Calculated properties

At the r2SCAN level, orthorhombic Pd<sub>10</sub>CdGaAs<sub>2</sub> (Pmmm) ((100)-plane biaxial strain: +1%) shows a V/N of 16 Å³ per atom.

According to r2SCAN, trigonal Si<sub>3</sub>C<sub>2</sub>Sn (P3m1) has a V/N of 15 Å³ per atom.

At the r2SCAN level, monoclinic SnAg<sub>2</sub>SbBi<sub>2</sub> (Cm) shows a V/N of 28 Å³ per atom.

According to PET-OMat-S (machine-learned potential), Li2MnSnSe4 (I-4) has a V/N of 26 Å³ per atom.

According to r2SCAN, BaB2PbO6 (R-3) has a V/N of 14 Å³ per atom.

At the PBEsol level, CoNi3GeSi3 (R3) (+3% biaxial strain in the (0001) plane) shows a V/N of 12 Å³ per atom.

At the SevenNet-l3i5 (machine-learned potential) level, orthorhombic Mo<sub>2</sub>Co<sub>5</sub>Ru (Amm2) shows a V/N of 12 Å³ per atom.

At the r2SCAN+D3(BJ) level, triclinic C<sub>46</sub>H<sub>54</sub>Si<sub>2</sub> (P-1) (at a pressure of 2 GPa) shows a V/N of 8 Å³ per atom. Experiment gives C46H54Si2 (P-1) at ambient pressure a volume of 9.48 Å³/atom (123 K, diffraction).

According to PBEsol, monoclinic Sr<sub>2</sub>HfZrSb<sub>4</sub> (P2/m) has a V/N of 29 Å³ per atom.

At the SevenNet-0 (machine-learned potential) level, orthorhombic CrIr<sub>3</sub>Ru<sub>2</sub> (Amm2) (-1% [010] uniaxial strain) shows a V/N of 14 Å³ per atom.

At the r2SCAN level, tetragonal Nb<sub>7</sub>Cr (I4/mmm) shows a V/N of 17 Å³ per atom.

According to r2SCAN, hexagonal NiRu<sub>7</sub> (P-6m2) ((10-10)-plane biaxial strain: -1%) has a V/N of 13 Å³ per atom.

According to HSE06, monoclinic Nb<sub>2</sub>TaSiGe<sub>5</sub> (C2) ((001)-plane biaxial strain: -2.4%) has a V/N of 15 Å³ per atom.

According to r2SCAN, tetragonal HfMgTi<sub>2</sub>Sb<sub>2</sub> (I4mm) has a V/N of 21 Å³ per atom.

According to PET-OMAD-S (machine-learned potential), monoclinic CdLaCuAsP (Cm) has a V/N of 21 Å³ per atom.

At the PBEsol level, K2SrPbGe2O7 (P3) shows a V/N of 18 Å³ per atom.

At the Stillinger-Weber (force field) level, rhombohedral Cd<sub>5</sub>Hg<sub>3</sub>Se<sub>6</sub>Te<sub>2</sub> (R3m) (+1.5% [1-100] uniaxial strain) shows a V/N of 30 Å³ per atom.

According to MS1, orthorhombic MnAl<sub>2</sub>Ge (Cmcm) (spin-restricted) (remark: doubtful: it relaxed to a cell whose proportions differ from the given one's by over 8%) has a V/N of 14 Å³ per atom.

At the PBEsol level, trigonal Mo<sub>4</sub>Cu<sub>3</sub>Ni<sub>3</sub> (P3m1) shows a V/N of 13 Å³ per atom.

At the r2SCAN level, monoclinic AuPTe (Cm) (remark: doubtful: it relaxed to a cell whose proportions differ from the given one's by over 8%) shows a V/N of 24 Å³ per atom.

At the r2SCAN level, rhombohedral Sn<sub>3</sub>PtS<sub>7</sub>Te (R3m) (+1% [0001] uniaxial strain) shows a V/N of 25 Å³ per atom.

At the MS-B86bl level, A15 Nb<sub>3</sub>Te shows a V/N of 18 Å³ per atom.

According to PBEsol, As4GeS8 (F-43m) has a V/N of 22 Å³ per atom.

According to PET-OMat-S (machine-learned potential), cubic potassium metaniobate (Pm-3m) has a V/N of 13 Å³ per atom. Experiment gives KNbO3 (P4mm) a volume of 12.98 Å³/atom (diffraction).

At the rVV10 level, orthorhombic elemental chlorine (Pbca) shows a V/N of 26 Å³ per atom. As measured, Cl (Cmce) has a volume of 29.12 Å³/atom (160 K, diffraction).

At the r2SCAN level, rhombohedral Pb<sub>6</sub>SnSTe<sub>6</sub> (R3m) shows a V/N of 33 Å³ per atom.

According to PET-MAD-S 1.6 (machine-learned potential), hexagonal zinc monoselenide (-1.5% [11-20] uniaxial strain) has a V/N of 23 Å³ per atom. In the lab, unstrained ZnSe (P63mc) shows a volume of 22.39 Å³/atom (diffraction).

According to MACE-MPA-0 (machine-learned potential), tetragonal TaW<sub>4</sub>Cr<sub>4</sub> (I4/mmm) ((001)-plane biaxial strain: -1%) has a V/N of 14 Å³ per atom.

According to optB88-vdW, LuNbN2 (P63/mmc) has a V/N of 12 Å³ per atom.

At the LDA level, rhombohedral IrCu<sub>3</sub>Al<sub>3</sub> (R3m) shows a V/N of 13 Å³ per atom.

At the r2SCAN level, rhombohedral Cs<sub>2</sub>Rb<sub>2</sub>KCuSb<sub>2</sub> (R-3m) shows a V/N of 41 Å³ per atom.

According to r2SCAN, tetragonal Cu<sub>2</sub>ZnVS<sub>4</sub> (I-4) has a V/N of 18 Å³ per atom.